First-principles data

- orthorhombic Co1 Cr1 Nb1 in Imma, under 12 GPa pressure: PET-OMat-S (machine-learned potential) (remark: without LO-TO splitting) ω_max(Γ) 363 cm⁻¹
- rhombohedral Al1 Bi1 O6 Zn2 in R3, biaxially strained by -1% in the (11-20) plane: PBE0 calculated band gap Eg 3.21 eV
- rhombohedral magnesium hexafluorostannate in R-3: r2SCAN+D3(BJ) (remark: without LO-TO splitting) ω_max(Γ) 626 cm⁻¹
- orthorhombic Re2 Ta1 Ti1 in Pmmm: r²SCAN EPC constant λ 0.234, average distance an electron travels between collisions at room temperature 16.31 nm
- tetragonal Al4 Ir1 Pd3 in P4/mmm: MACE-MPA-0 (machine-learned potential) E_f -0.89 eV/atom
- tetragonal Al2 La1 Sb1 in P4/mmm: HSE06 average volume per atom 23.9 Å³/atom
- Ta5Mo in P2/m: r²SCAN electronic density of states near the Fermi level (within about 0.4 eV) 1.080 states/eV per atom
- cubic Al1 Mn1 Ni1 W1 in F-43m: HSE06 (remark: without LO-TO splitting) ω_max(Γ) 333 cm⁻¹
- rhombohedral In1 Se2 Sn1 Zn3 in R-3m: PBEsol ρ 7.012 g cm⁻³, mean distance to the closest neighbouring atom 2.697 Å, unit-cell parameter a 5.736 Å, unit-cell parameter c 14.65 Å, ⟨d⟩ from the Zn site to its 2 NNs 2.613 Å
- PtNiSi4 in R-3m: OFR2 average volume per atom 14.6 Å³/atom
- monoclinic Be2 Cd1 Se4 Zn1 in Pm: r²SCAN ρ 5.047 g cm⁻³, mean distance to the closest neighbouring atom 2.307 Å, unit-cell parameter a 5.523 Å, cell length b 3.866 Å, unit-cell parameter c 7.885 Å, conventional unit cell angle β 90.02 degrees
- rhombohedral Al3 Ir1 Ti2 in R-3m: SevenNet-0 (machine-learned potential) bulk modulus B0 138 GPa
- rhombohedral IGZO in R3m, biaxially strained by -2% in the (0001) plane: PBEsol (remark: without LO-TO splitting) ω_max(Γ) 629 cm⁻¹
- triclinic As2 Cd3 O8 in P-1: PBEsol speed of sound (shear waves, polycrystal) 1.823 km/s, ΘD (elastic) 251.5 K
- monoclinic Ag1 Ni3 Pd1 in C2/c: PBEsol (remark: doubtful: it relaxed to a cell whose proportions differ from the given one's by over 8%) mixing energy relative to Pd4Ag and Ni4Ag in the Immm structure 37.88 meV per atom, isotropic Poisson ratio (VRH) 0.341, longitudinal sound speed in the polycrystalline material 5.167 km/s, speed of sound (shear waves, polycrystal) 2.537 km/s, ΘD (elastic) 365.0 K
- monoclinic Br2 Ga1 I1 in C2/m, under 4 GPa pressure: r2SCAN+D3(BJ) average volume per atom 30.1 Å³/atom
- TaTi2Mo3Al2 in C2: N12 E_f -0.26 eV/atom
- Cs2HgPbS4 in C2: LDA average volume per atom 30.5 Å³/atom
- KYS2 in R-3m, -1% biaxial strain in the (11-20) plane: DD-r2SCANH calculated band gap Eg 4.06 eV [experiment: KYS2 (R-3m): band gap 4.01 eV (doped, band edge in photoluminescence excitation)]
- 6H-silicon carbide, under 7.5 GPa pressure: HSE06 calculated band gap Eg 2.94 eV [experiment: SiC (6H, P63mc) at ambient pressure: band gap 3.03 eV (300 K)]
- trigonal O1 V2 in P-3m1: r²SCAN average volume per atom 10.4 Å³/atom
- orthorhombic La3 P2 S1 in Immm: r²SCAN (remark: without LO-TO splitting) ω_max(Γ) 262 cm⁻¹
- orthorhombic Cd1 Se3 Te1 Zn3 in Pmm2, +1.2% [010] uniaxial strain: PBEsol E(ε) − E(0) 0.721 meV per atom, applied uniaxial stress (σ > 0 for tension) 0.765 GPa
- monoclinic Bi2 O8 Sr1 Zr1 in C2/m: r2SCAN+D3(BJ)-ATM harmonic mean of the directional hole effective masses 2.522 m0